We ran PBE on tetragonal MgZnSe2 [No. 123] and found that its volume is 20.2 Å³ per atom.
We ran PBEsol on monoclinic Al3B3N5As [No. 8] and found that its mean electron effective mass is 0.54 electron masses.
Measurements on CsO (Immm) at ambient pressure find a volume of 26.11 Å³/atom (diffraction). When orthorhombic CsO [No. 71] (2 GPa) is calculated with PET-MAD-S 1.6 (machine-learned potential), the volume is 24.6 Å³ per atom.
We ran revPBE on NbSi6C7 [R3m] and found that its density of states within about 0.4 eV of the Fermi level is 0.177 states/eV per atom.
When BaSrTi2O6 [P4mm] (+3% biaxial strain in the (001) plane) is calculated with rSCAN (remark: doubtful), the hole mass (harmonic mean over directions) is 1.236 m_e.
When Ba2TiVS6 [P-3m1] (+2.25% biaxial strain in the (0001) plane, other dimensions held) is calculated with PET-OMat-S (machine-learned potential), the energy relative to the unstrained cell is 7.426 meV/atom and the mean in-plane stress, positive in tension is 2.199 GPa.
As measured, unstrained MnO2 (P42/mnm) has an ordered moment of 2.34 μB (for Mn). When β-MnO2 [P42/mnm] (-1.2% biaxial strain in the (001) plane) is calculated with PW91, the density of states at the Fermi level is 0.248 states/eV per atom and the largest spin moment on one atom is 2.362 μB.
When tetragonal WO3 [No. 113] (+1.5% biaxial strain in (001), no Poisson relaxation) is calculated with PBE, the mean distance to the nearest neighbour is 1.797 Å, the shortest distance from W to its first shell of neighbours is 1.786 Å and the longest distance from W to its first shell of neighbours is 2.158 Å.
We ran PBEsol on trigonal Cd2HgS2Te [No. 156] and found that its lattice constant a is 4.272 Å, its lattice constant c is 10.53 Å, its density is 6.157 g/cm³ and its mean distance to the nearest neighbour is 2.575 Å.
When alpha-Nb2C [No. 62] (-0.8% uniaxial deformation along [010]) is calculated with PBEsol, the volume is 13.7 Å³ per atom.
When tetragonal LaY3Co4Si4 [No. 99] is calculated with PBE, the largest spin moment on one atom is 0.400 μB.
We ran PBE on zincblende CdS [No. 216] (-1.5% biaxial strain in (110), no Poisson relaxation) and found that its energy relative to the unstrained cell is 5.067 meV/atom and its mean in-plane stress, positive in tension is -1.958 GPa.
When matlockite (PbFCl) [No. 129] (+3% biaxial strain in (001), no Poisson relaxation) is calculated with PBE, the mean electron effective mass is 0.49 electron masses.
In experiments on Si0.5Ge0.5 (diamond-type random alloy, Fd-3m), the highest zone-centre phonon is 490 cm⁻¹ (film, 300 K, Raman scattering). When zincblende SiGe (4 GPa) is calculated with LDA (remark: without LO-TO splitting), the highest zone-center phonon frequency is 430 cm⁻¹.
We ran PBE on thortveitite-type Y2Si2O7 and found that its shortest distance from Y to its first shell of neighbours is 2.257 Å and its longest distance from Y to its first shell of neighbours is 2.332 Å.
We ran PBEsol on tetragonal Pr2NiO4 [No. 139] and found that its density of states within about 0.2 eV of the Fermi level is 1.984 states/eV per atom, its spin polarisation near the Fermi level is 94.58 % and its largest spin moment on one atom is 1.616 μB.
Measurements on Sr2Co2O5 (Ima2) find a volume of 13.36 Å³/atom (diffraction). When tetragonal Sr2Co2O5 [No. 123] (spin-restricted) is calculated with PBE, the volume is 12.1 Å³ per atom.
When trigonal MgZrCSe [No. 156] is calculated with PBE, the mean electron effective mass is 0.98 electron masses.
When trigonal GaB2N2P [No. 156] (5 GPa) is calculated with LDA, the change in volume is -2.252 %.
When Ga3Al3P5As [P3m1] (-0.5% biaxial strain in the (0001) plane) is calculated with RPBE, the volume is 21.8 Å³ per atom.
When rhombohedral Mg2TiSiO6 [No. 146] is calculated with rigid-ion Morse (force field), the shear modulus (Hill average) is 79.08 GPa, the Young's modulus (Hill average) is 206.5 GPa, the elastic constant C11 is 347.5 GPa, the elastic constant C12 is 148.1 GPa, the elastic constant C13 is 80.40 GPa and the elastic constant C33 is 299.1 GPa.
When trigonal SnReS3Se [No. 156] is calculated with PBE+D3(BJ), the volume is 20.3 Å³ per atom.
When hexagonal Cr4AlPbC2 [No. 187] is calculated with PBE (remark: doubtful: it includes the strain energy of another functional's geometry), the formation energy is 0.07 eV per atom.
When tetragonal TaNbCN [No. 123] is calculated with PBE, the volume is 11.0 Å³ per atom.
We ran r2SCAN+D3(BJ) on hexagonal K5NaS3 [No. 189] (remark: doubtful: it includes the strain energy of another functional's geometry) and found that its formation energy is -1.14 eV per atom.
We ran PBEsol on In6PAs5 [Pm] (+1.5% shear strain between [001] and [100]) and found that its energy relative to the unstrained cell is 0.444 meV/atom and its shear stress is 0.348 GPa.
Experimentally, unstrained Na3Sb (P63/mmc) has a volume of 29.48 Å³/atom (diffraction). When orthorhombic Na3Sb [No. 25] (+2.4% uniaxial deformation along [010]) is calculated with PBEsol, the volume is 28.1 Å³ per atom.
Experiment gives unstrained TiAl3 (tI8, I4/mmm) a shear modulus of 93 GPa (polycrystal, average of single-crystal constants) and a Young's modulus of 215.7 GPa (polycrystal, average of single-crystal constants). We ran PBE on TiAl3 [I4/mmm] (on the lattice of ZrAl3) and found that its density of states within about 0.2 eV of the Fermi level is 0.380 states/eV per atom, its shear modulus (Hill average) is 61.89 GPa, its Young's modulus (Hill average) is 142.8 GPa, its elastic constant C11 is 154.1 GPa, its elastic constant C12 is 37.63 GPa and its elastic constant C13 is 22.67 GPa.
In experiments on unstrained HfO2 (P21/c), the volume is 11.53 Å³/atom (diffraction). We ran r²SCAN on monoclinic HfO2 [No. 12] ((100) in-plane biaxial strain of -0.8%) and found that its volume is 14.2 Å³ per atom.
We ran GFN1-xTB (tight binding) on monoclinic Ge5Si3 [No. 8] and found that its volume is 23.4 Å³ per atom.
We ran PBEsol on orthorhombic YV2CoH6 [No. 38] (remark: doubtful: it includes the strain energy of another functional's geometry) and found that its formation energy is -0.28 eV per atom.
We ran PBE on monoclinic HfSSe [No. 11] (-1.6% uniaxial deformation along [001]) and found that its calculated band gap is 0.44 eV.